Calculated properties

monoclinic Cd3Sc3As3Se2S (Cm, #8) by evGW@r²SCAN → theoretical VBM–CBM gap 2.6 eV
cubic Fr2AgBiCl6 (Fm-3m, #225) by PBE0-1/3 → theoretical VBM–CBM gap 4.2 eV
monoclinic CaSbO2Cl (P21/m, #11), +2% biaxial strain in the (001) plane, other dimensions held by DD-r²SCANH+SOC → theoretical VBM–CBM gap 5.5 eV
orthorhombic ordered In0.25Al0.75As (Pmm2, #25) by HISS → theoretical VBM–CBM gap 2.3 eV
3R-TaSe2 by vdW-DF3-opt2 → theoretical VBM–CBM gap 0.0 eV [measured: band gap 0 eV (a metal, no gap)]
orthorhombic Ca2BiSb2 (Immm, #71), -1.2% biaxial strain in the (100) plane by hybrid DFT (HSE06) → theoretical VBM–CBM gap 0.0 eV
tetragonal YTi2N3 (I4/mmm, #139), on the lattice of YZr2N3 by hybrid DFT (HSE06) → theoretical VBM–CBM gap 0.0 eV
antiperovskite Cr3GaN by PBEsol+DMFT → theoretical VBM–CBM gap 0.0 eV
rhombohedral In5N2P2Sb (R3m, #160) by HSEsol → theoretical VBM–CBM gap 0.0 eV
BaAgGaGe2 (I-4m2) by HSEsol → theoretical VBM–CBM gap 0.0 eV
cubic ordered Mg0.25Hg0.75Se (P-43m, #215) by GW (G0W0@r²SCAN) → theoretical VBM–CBM gap 0.6 eV
rhombohedral ordered In0.8Al0.2N (R3m, #160), -4.5% uniaxial strain along [1-100] by hybrid DFT (HSE06) → theoretical VBM–CBM gap 0.8 eV